HSE gives the (10-10) surface of AgSb3 in R-3m (12.1 Å film) a calculated band gap of 0.00 eV.
HSE06@PBE predicts that luzonite-type Al0.25Ga0.75As has a calculated band gap of 1.56 eV. As measured, Al0.25Ga0.75As (alloy, F-43m) has a band gap of 1.81 eV (film, 300 K, direct, reflectivity).
WC gives the (100) face of Pb2SnSe3 in Cmmm (9.1 Å film) a calculated band gap of 0.40 eV. Experiment gives Pb2SnSe3 (alloy, Fm-3m) a band gap of 0.1 eV (film, doped, 2 K, infrared Landau-level magneto-spectroscopy).
r²SCAN gives Au2Zn2Al in Cmc2_1 a calculated band gap of 0.00 eV.
HSE predicts that ScVSb in Pnma has a calculated band gap of 0.00 eV.
HISS gives the (11-20) face of ordered In0.75Ga0.25Te in R-3m (8.6 Å film) a calculated band gap of 0.00 eV.
HSE predicts that the (100) face of CaPtGeSi2 in I4mm (12.8 Å film) has a calculated band gap of 0.00 eV.
B3PW91 predicts that Na3LiH4Se4 in P2 has a calculated band gap of 4.12 eV.
HSE gives the (0001) surface of Sc2Pd2Sn in R-3m (9.8 Å film) a calculated band gap of 0.00 eV.
SCAN+rVV10 gives the (001) surface of DyVO4 in I41/a (5.6 Å film) a calculated band gap of 1.26 eV. As measured, bulk DyVO4 (I41/amd) has a band gap of 3.65 eV (powder, diffuse reflectance).
LDA (VWN) gives RbScPo2 in R-3m a calculated band gap of 0.57 eV.
HSE predicts that CsPbInBr5Cl in P1 has a calculated band gap of 3.66 eV.
HSE12s gives the (10-10) face of V5Cr in P6_3/mmc (4.3 Å film) a calculated band gap of 0.00 eV.
HSE gives the (001) face of VPtB in Cmcm (10.2 Å film) a calculated band gap of 0.00 eV.
HSE gives AgZnAsO4 in I-4 a calculated band gap of 2.88 eV.
GGA-PBEsol predicts that the (11-20) face of BaMg2Ag4Zn in R-3m (4.6 Å film) has a calculated band gap of 0.00 eV.
GGA-PBEsol predicts that a (100) film of MgCdZn4O6 (about 13 Å thick ({001} on the underlying tetragonal axes)) has a calculated band gap of 0.73 eV.
BEEF-vdW predicts that Rh3Co3Ru2 in P2/m has a calculated band gap of 0.00 eV.
HISS predicts that FeCu3Sb4Te4 in Pm (remark: not the ground state; doubtful) has a calculated band gap of 0.52 eV.
HSE predicts that TlSe-type In0.5Ga0.5Te has a calculated band gap of 0.22 eV.
GGA-PBEsol gives the (001) face of Nb5Se4 in I4/m (6.8 Å film) a calculated band gap of 0.00 eV. Measurements on bulk Nb5Se4 (I4/m) find a band gap of 0 eV (a metal, no gap).
r²SCAN predicts that barium bismuth oxide (BaBiO3) in P-1 has a calculated band gap of 0.25 eV.
r2SCAN+rVV10 predicts that cadmium(II) telluride (CdTe) in Pbca has a calculated band gap of 1.31 eV. In experiments on CdTe (F-43m), the band gap is 1.45 eV (298 K).
r²SCAN predicts that Mo3Ru5 in P-6m2 has a calculated band gap of 0.00 eV.
HSE predicts that a (010) film of dicopper tin trisulfide (Cu2SnS3) (about 11 Å thick (on the ordered crystal's own axes), with Te for the outermost S) (remark: doubtful) has a calculated band gap of 0.35 eV.
r2SCAN+D3(BJ)-ATM predicts that the (110) face of CaScHf2N4 in Imma (6.9 Å film) has a calculated band gap of 0.00 eV.
r²SCAN gives the (11-20) face of CdInAsS in R3m (6.3 Å film) a calculated band gap of 1.53 eV.
r²SCAN gives the (10-10) face of MgSc2Pd3 in P-3m1 (11.9 Å film) a calculated band gap of 0.00 eV.
WC predicts that ordered Cd0.5Zn0.5Se0.5Te0.5 in Cm has a calculated band gap of 0.00 eV.
HSE12s gives Ta2NbRu2Cu in P4mm a calculated band gap of 0.00 eV.
HSE gives the (100) face of FeIr2Pt in I-4m2 (7.6 Å film) a calculated band gap of 0.00 eV.
HISS gives a sheet of TaW4S8Se2 in Cm (1 layer) a calculated band gap of 0.00 eV.